ordered NaCl0.5I0.5 (space group Amm2, no. 38)
functional: HSE06@PBE
calculated min. direct gap: 4.190 eV

C5N8Si (space group R-3m, no. 166)
functional: DFT-PBE
remark: doubtful: it includes the strain energy of another functional's geometry
formation enthalpy: 1.02 eV/atom

BN (space group P-6m2, no. 187), -0.5% uniaxial strain parallel to [11-20]
functional: GW (G₀W₀@PBE)
calculated energy gap: 5.80 eV
expt.: unstrained BN (P-6m2): optical gap 6.04 eV (deep-UV cryogenic micro-photoluminescence of the exciton)

ordered Sn0.5Si0.5C (space group P3m1, no. 156)
functional: MACE-MPA-0 (machine-learned potential)
Hill shear modulus: 83.46 GPa
polycrystalline Young's modulus (Hill): 213.6 GPa
elastic constant C11: 275.8 GPa
elastic constant C12: 102.5 GPa
elastic constant C13: 87.34 GPa
elastic constant C33: 352.7 GPa

D019 Al3Y (space group P6_3/mmc, no. 194), -3.6% (0001) biaxial strain
functional: DFT-r2SCAN
average volume per atom: 18.6 Å³/atom

Ba3HfO9Ti2 (space group P-3m1, no. 164)
functional: DFT-r2SCAN
calculated energy gap: 2.59 eV

F5Fe4O3 (space group Cmcm, no. 63)
functional: DFT-PBEsol
remark: not the ground state
density of states within about 0.4 eV of the Fermi energy: 0.646 states/eV per atom
spin polarization near EF: -62.39 %
maximum site-projected spin moment: 3.489 μ_B

Pt
functional: LAK
density of states within about 0.2 eV of the Fermi energy: 1.852 states/eV per atom
average Fermi velocity: 3.995 10⁵ m/s

O6Pb2SnTa (space group P4/mmm, no. 123)
functional: DFT (LDA)
average volume per atom: 13.2 Å³/atom

GeO4Ti (space group P321, no. 150)
functional: DFT-PBEsol
formation enthalpy: -2.28 eV/atom

Co2Pt3Si10 (space group I4/mmm), -1.2% biaxial strain in the (001) plane
functional: DFT-PBEsol
calculated energy gap: 0.00 eV

SnWO5 (space group Pmn21), -3% biaxial strain in the (001) plane, other dimensions held
functional: DFT-PBE
remark: doubtful
elastic strain energy: 36.03 meV atom⁻¹

YZn5 (space group P6/mmm, no. 191)
functional: PBEsol+SOC
calculated energy gap: 0.00 eV

In4Al2NSb5 (space group P3m1)
functional: DFT-r2SCAN
density of states within about 0.4 eV of the Fermi energy: 0.098 states/eV per atom

Ga5AlAs6 (space group R3), +3.6% biaxial strain in the (0001) plane
functional: DFT-PBE
elastic strain energy: 26.50 meV atom⁻¹
average of the two in-plane principal stresses (tension taken as positive): 4.577 GPa

ZnHfO3 (space group R3c)
functional: DFT-PBE
electron band mass: 0.40 m_0